r2SCAN meta-GGA predicts that B32 LiIn has an enthalpy of formation of -0.36 eV/atom.

r2SCAN meta-GGA gives Na2ZnCo2O5 (P-3) (remark: the magnetic order is undecided) a net magnetic moment μ of 0.01 μB per atom.

DFT (PBE) predicts that barium monogermanide(010) surface (Cmcm) has a vacuum work function of 1.77 eV.

In the lab, KAl(SO4)2 (P321) shows a density of 2.75 g/cm³. r2SCAN meta-GGA predicts that potassium aluminum sulfate (P$\bar{3}$m1) has a density ρ of 2.64 g/cm^3, an E$_{compound}$ − E$_{competing}$ phases of 37 meV atom⁻¹ and an atomization energy per atom of 4.78 eV/atom.

r²SCAN+rVV10 predicts that Ba$_{2}$MnO$_{4}$ (I4/mmm) has a mean atomic volume of 14.4 A^3/atom.

DFT (PBE) predicts that rubidium permanganate (I4$_{1}$/a) has a net magnetic moment μ of 0.00 μB per atom.

r2SCAN meta-GGA predicts that RbSrBi (Pnma) has a computed band gap of 1.18 eV.

RPBE against the same structure gives SrP2O6 (C2) (compare: structure) a RPBE energy above the lower-energy polymorph in the attempt's report of 34 meV atom⁻¹.

PBE force theorem, mean field predicts that schreibersite (triiron phosphide) (transition: Curie) has a Curie point from molecular-field theory with force-theorem exchange constants of 1323 K.

r²SCAN+U predicts that LiMoO2 (I41/amd) has a maximum atomic magnetic moment μ$_{max}$ of 1.66 μB, a saturation magnetization of 0.00 T and an energy of the lowest non-ferromagnetic order relative to the ferromagnetic state of -235 meV per magnetic atom.

Experiment gives LaOF (CaF2 type, Fm-3m) a density of 6 g/cm³ (X-ray density from lattice constants, X-ray diffraction). r2SCAN meta-GGA predicts that lanthanum oxyfluoride (P$\bar{6}$2m) has a density ρ of 6.60 g/cm^3 and an atomization energy per atom of 6.58 eV/atom.

derived from the RPA on formation and cohesion (on PBEsol's orbitals) predicts that CsCl-type LiPd (Pm-3m) has a random-phase approximation (RPA) formation energy E$_{f}$ normalized per Li atom of -0.78 eV.

DFT (PBE) predicts that LaRhPtGa$_{3}$ (P$\bar{6}$m2) has a mean atomic volume of 18.6 A^3/atom.

DFT (PBE) predicts that MoRhP (P-62m) has a computed band gap of 0.00 eV.

r2SCAN meta-GGA predicts that Sr2CoReO6 (P21/c, #14) has a net magnetic moment μ of 0.00 μB per atom.

r2SCAN meta-GGA gives KCaMnO$_{4}$ (Fdd2) an enthalpy of formation of -2.30 eV/atom.

r2SCAN meta-GGA gives Ca$_{2}$YH$_{7}$ (P3m1) an enthalpy of formation of -0.66 eV/atom.

r2SCAN meta-GGA predicts that GdMnRuH$_{6}$ (F$\bar{4}$3m) has a density ρ of 6.50 g/cm^3, an E$_{compound}$ − E$_{competing}$ phases of -5 meV atom⁻¹, an atomization energy per atom of 3.43 eV/atom and a density of states at the Fermi level of 0.23 per eV per atom.

DFT (PBE) predicts that TbNiIn (P-62m) (remark: 4f moments left out) has a net magnetic moment μ of 0.00 μB per atom.

DFT (PBE) gives CaZnAsH (P3m1) an enthalpy of formation of -0.65 eV/atom.

Measurements on GeSe2 (amorphous) find an optical gap of 2.1 eV (298 K). HSEsol predicts that germanium diselenide (Fdd2) has a computed band gap of 2.50 eV.

r²SCAN0 gives Cs2LiAlF6 (Fm-3m) a mean atomic volume of 15.1 A^3/atom.

DFT (PBE) gives Rb$_{3}$TaTe$_{4}$ (Cmc2$_{1}$) an enthalpy of formation of -0.80 eV/atom.

HSE06 hybrid DFT predicts that NaTlTaF7 (Cmcm) has a computed minimum vertical gap between the valence and conduction bands of 6.35 eV.

DFT (PBE) predicts that CsGeF$_{3}$ (R3m) has an enthalpy of formation of -2.46 eV/atom.

r²SCAN+rVV10 predicts that BeP2O5F2 (C2/c) has a density ρ of 2.68 g/cm^3, an E$_{compound}$ − E$_{competing}$ phases of -7 meV atom⁻¹ and an atomization energy per atom of 5.36 eV/atom.

As measured, Li5SbO5 (C2/m) has a volume of 9.64 Å³/atom (diffraction). r²SCANh gives Li$_{5}$SbO$_{5}$ (C2/m) a mean atomic volume of 9.6 A^3/atom.

r²SCAN+rVV10 gives PbEu2SnTe4 (P4/mmm) a maximum atomic magnetic moment μ$_{max}$ of 6.88 μB, a saturation magnetization of 0.00 T and an energy of the lowest non-ferromagnetic order relative to the ferromagnetic state of -5 meV per magnetic atom.

DFT (PBE) gives Ba$_{3}$Y$_{4}$O$_{9}$ (R3) a net magnetic moment μ of 0.00 μB per atom.

r2SCAN meta-GGA predicts that KMn$_{2}$F$_{6}$ (Fm$\bar{3}$m) has a density ρ of 3.40 g/cm^3, an E$_{compound}$ − E$_{competing}$ phases of -1 meV atom⁻¹, an atomization energy per atom of 4.37 eV/atom and a density of states at the Fermi level of 0.14 per eV per atom.

r²SCAN+rVV10 predicts that BaGdI5 (C2/c) has a computed band gap of 2.22 eV.

HSE06 hybrid DFT gives Ag2GeTe3 (Cc) an enthalpy of formation of -0.15 eV/atom.